Calculated properties

According to PBE, Ta2O5 (Cm) has an a-axis lattice constant of 12.75 Å, a lattice parameter b of 7.068 Å, a unit-cell parameter c of 7.209 Å, a mass density of 7.963 g cm⁻³, a ⟨d_NN⟩ of 1.951 Å and a cell angle beta (conventional cell) of 121.7 deg. Experiment gives Ta2O5 (rhombic) a density of 8.2 g/cm³.
According to PBEsol, Ga2O3 (R-3) has an a-axis lattice constant of 5.035 Å, a unit-cell parameter c of 13.90 Å, a mass density of 6.118 g cm⁻³, a ⟨d_NN⟩ of 1.919 Å, a d_min(O–first shell) of 1.899 Å and a distance from oxygen to the furthest atom in its first coordination sphere of 2.155 Å. Experimentally, Ga2O3 (α, R-3c) has a density of 6.44 g/cm³ (X-ray density).
According to PBE, ZrCe2O6 (Immm) (ε_biax = +1% in the (100) plane) has an a-axis lattice constant of 3.763 Å, a lattice parameter b of 5.404 Å, a unit-cell parameter c of 11.42 Å, a mass density of 6.687 g cm⁻³, a ⟨d_NN⟩ of 2.274 Å and a d_min(Ce–first shell) of 2.341 Å.
According to PBE, SnGeSiN4 (Pm) (ε_biax = +1.5% in the (100) plane) has an a-axis lattice constant of 8.150 Å, a lattice parameter b of 3.194 Å, a unit-cell parameter c of 8.391 Å, a mass density of 4.831 g cm⁻³, a ⟨d_NN⟩ of 1.834 Å and a d_min(Sn–first shell) of 2.001 Å.
According to PBE, CoCs2P2 (Cmcm) has an a-axis lattice constant of 7.025 Å, a lattice parameter b of 15.52 Å and a unit-cell parameter c of 5.683 Å.
According to PBE, GaIn3SbAs3 (R3m) (ε_biax = +1% in the (0001) plane) has an a-axis lattice constant of 4.429 Å, a unit-cell parameter c of 42.65 Å, a mass density of 5.231 g cm⁻³, a ⟨d_NN⟩ of 2.640 Å, a d_min(As–first shell) of 2.494 Å and a distance from arsenic to the furthest atom in its first coordination sphere of 2.701 Å.
According to PBEsol, WVNbO8 (Cm) has an a-axis lattice constant of 20.05 Å, a lattice parameter b of 3.755 Å, a unit-cell parameter c of 3.880 Å, a mass density of 5.182 g cm⁻³, a ⟨d_NN⟩ of 1.801 Å and a cell angle beta (conventional cell) of 90.50 deg.
At the r2SCAN level, InPd2Sr2 (C2/c) (ε_biax = +1.5% in the (100) plane) shows an a-axis lattice constant of 10.34 Å, a lattice parameter b of 6.146 Å, a unit-cell parameter c of 8.492 Å, a mass density of 6.382 g cm⁻³, a ⟨d_NN⟩ of 2.941 Å and a d_min(In–first shell) of 2.774 Å. In experiments on InPd2Sr2 (C2/c), a = 10.487, b = 6.035, c = 8.306 Å (Crystal structure determination, on the paper's own axes).
At the LDA level, AgRbF3 (Pm-3m) shows an a-axis lattice constant of 4.257 Å, a mass density of 5.389 g cm⁻³, a ⟨d_NN⟩ of 2.305 Å, a d_min(Rb–first shell) of 3.010 Å and a distance from rubidium to the furthest atom in its first coordination sphere of 3.010 Å.
At the PBEsol level, Ge3N4 (I-43d) (-1.5% biaxial strain in the (111) plane) shows an a-axis lattice constant of 6.756 Å, a mass density of 5.902 g cm⁻³, a ⟨d_NN⟩ of 1.832 Å, a d_min(N–first shell) of 1.831 Å, a distance from nitrogen to the furthest atom in its first coordination sphere of 1.843 Å and an out-of-plane strain ε_⊥ for the (111) orientation of 0.700 %. In experiments on unstrained Ge3N4 (hexagonal), the density is 5.25 g/cm³ (powder, 298 K).
At the PBE level, TiTa7C8 (Pmmm) shows an a-axis lattice constant of 3.155 Å, a lattice parameter b of 4.471 Å, a unit-cell parameter c of 12.61 Å, a mass density of 13.17 g cm⁻³, a ⟨d_NN⟩ of 2.225 Å and a d_min(C–first shell) of 2.209 Å.
At the PBE level, cubic SrSi2 shows an a-axis lattice constant of 6.565 Å, a mass density of 3.376 g cm⁻³ and a ⟨d_NN⟩ of 2.692 Å. In experiments on it, a = 6.535 Å (polycrystal, 295 K, powder XRD with NIST Si standard) and the density is 3.35 g/cm³ (cubic).
According to r2SCAN, ordered In0.5Al0.5Sb (P3m1) (+2% strain applied along the [11-20] axis) has an a-axis lattice constant of 4.486 Å, a unit-cell parameter c of 7.379 Å, a mass density of 4.910 g cm⁻³, a ⟨d_NN⟩ of 2.720 Å, a d_min(In–first shell) of 2.797 Å and a distance from indium to the furthest atom in its first coordination sphere of 2.842 Å.
According to PBE+D3(BJ), Hf3ZrS4Se4 (P3m1) has an a-axis lattice constant of 7.329 Å, a unit-cell parameter c of 5.914 Å, a mass density of 6.463 g cm⁻³, a ⟨d_NN⟩ of 2.580 Å, a d_min(Hf–first shell) of 2.532 Å and a distance from hafnium to the furthest atom in its first coordination sphere of 2.671 Å.
At the PBEsol level, LaScTa2O8 (Cm) (-1.5% biaxial strain in the (001) plane) shows an a-axis lattice constant of 14.73 Å, a lattice parameter b of 3.830 Å, a unit-cell parameter c of 5.548 Å, a mass density of 7.165 g cm⁻³, a ⟨d_NN⟩ of 1.968 Å and a d_min(Ta–first shell) of 1.826 Å.
At the PBE+U level, KMo2Mn2O10 (C2/m) shows an a-axis lattice constant of 10.12 Å, a lattice parameter b of 6.176 Å, a unit-cell parameter c of 8.683 Å and a cell angle beta (conventional cell) of 115.9 deg.
According to PBEsol, MgTi (Pm-3m) has an a-axis lattice constant of 3.325 Å, a mass density of 3.261 g cm⁻³ and a ⟨d_NN⟩ of 2.879 Å.
At the PBE level, Zn2CdMgO4 (R3m) (ε_biax = +1.5% in the (0001) plane) shows an a-axis lattice constant of 3.389 Å, a unit-cell parameter c of 32.95 Å, a mass density of 5.038 g cm⁻³, a ⟨d_NN⟩ of 2.020 Å, a d_min(Mg–first shell) of 1.971 Å and a distance from magnesium to the furthest atom in its first coordination sphere of 2.041 Å.
According to PBEsol, HfGeO4 (P-421m) has an a-axis lattice constant of 4.614 Å, a unit-cell parameter c of 6.130 Å, a mass density of 8.018 g cm⁻³ and a ⟨d_NN⟩ of 1.934 Å.
At the PBEsol level, ordered Ge0.25Si0.75 (Imm2) shows an a-axis lattice constant of 3.872 Å, a lattice parameter b of 12.79 Å, a unit-cell parameter c of 6.702 Å, a mass density of 3.140 g cm⁻³ and a ⟨d_NN⟩ of 2.366 Å.
At the PBE level, CuCo4Ru (C2/m) (+2.4% strain applied along the [100] axis) shows an a-axis lattice constant of 8.682 Å, a lattice parameter b of 2.552 Å, a unit-cell parameter c of 7.009 Å, a mass density of 9.442 g cm⁻³, a ⟨d_NN⟩ of 2.490 Å and a d_min(Ru–first shell) of 2.548 Å.
According to PBE, ideal beta-cristobalite GeO2 (under an applied pressure of 1.5 GPa) has an a-axis lattice constant of 7.960 Å, a mass density of 2.756 g cm⁻³, a ⟨d_NN⟩ of 1.723 Å and a mean Ge-site bond distance (CN = 4) of 1.723 Å. Measurements on GeO2 (phase not stated) at ambient pressure find a density of 4.28 g/cm³.
According to PBEsol, ordered Sn0.1Ge0.8Si0.1 (Cm) (ε_biax = +3% in the (001) plane) has an a-axis lattice constant of 13.84 Å, a lattice parameter b of 4.181 Å, a unit-cell parameter c of 9.920 Å, a mass density of 4.928 g cm⁻³, a ⟨d_NN⟩ of 2.476 Å and a d_min(Sn–first shell) of 2.618 Å.
According to r²SCAN+D3(BJ), B2NP (P3m1) has an a-axis lattice constant of 2.706 Å, a unit-cell parameter c of 18.95 Å, a mass density of 2.761 g cm⁻³, a ⟨d_NN⟩ of 1.683 Å, a d_min(P–first shell) of 1.803 Å and a distance from phosphorus to the furthest atom in its first coordination sphere of 1.921 Å.
At the PBEsol level, Sb2FeGaO6 (R3) shows an a-axis lattice constant of 5.555 Å, a unit-cell parameter c of 13.98 Å, a mass density of 6.204 g cm⁻³ and a ⟨d_NN⟩ of 1.949 Å.
According to PBEsol, ordered In0.5Ga0.5N (P3m1) has an a-axis lattice constant of 3.354 Å, a unit-cell parameter c of 5.499 Å, a mass density of 6.590 g cm⁻³ and a ⟨d_NN⟩ of 1.993 Å.
According to PBE, CuAu3 (Pm-3m) has an a-axis lattice constant of 4.045 Å, a mass density of 16.42 g cm⁻³, a ⟨d_NN⟩ of 2.860 Å, a d_min(Cu–first shell) of 2.860 Å and a distance from copper to the furthest atom in its first coordination sphere of 2.860 Å. When it is measured, a = 3.98 Å (cubic, ordered).
At the PBE+U level, Ni2EuGe4 (Fddd) shows an a-axis lattice constant of 5.365 Å, a lattice parameter b of 9.716 Å and a unit-cell parameter c of 21.95 Å.
According to PBE, CrPtSi (Pnma) has an a-axis lattice constant of 6.206 Å, a lattice parameter b of 3.801 Å and a unit-cell parameter c of 7.397 Å. In the lab, CrPtSi (Pnma) shows a = 6.164, b = 3.808, c = 7.267 Å (powder XRD, on the paper's own axes).
At the PBE level, cubic WO3 (+1.5% strain applied along the [111] axis) shows an a-axis lattice constant of 3.828 Å, a mass density of 6.864 g cm⁻³, a ⟨d_NN⟩ of 1.914 Å, a d_min(O–first shell) of 1.914 Å, a distance from oxygen to the furthest atom in its first coordination sphere of 1.914 Å and an average Poisson strain of -0.543 %. Experimentally, unstrained WO3 (Pm-3m) has a = 3.772 Å (powder). Experimentally, unstrained WO3 (monoclinic, P21/c) has a density of 7.2 g/cm³.
According to PBEsol, Co2Nb (Fd-3m) has an a-axis lattice constant of 6.645 Å, a mass density of 9.541 g cm⁻³ and a ⟨d_NN⟩ of 2.485 Å. In the lab, it shows a = 6.769 Å (C15, powder, XRD Rietveld).
According to PBE+D3(BJ), PtZrSe4 (P-3m1) (ε_biax = +0.8% in the (0001) plane) has an a-axis lattice constant of 3.759 Å, a unit-cell parameter c of 11.02 Å, a mass density of 7.416 g cm⁻³, a ⟨d_NN⟩ of 2.608 Å, a d_min(Pt–first shell) of 2.521 Å and a distance from platinum to the furthest atom in its first coordination sphere of 2.521 Å.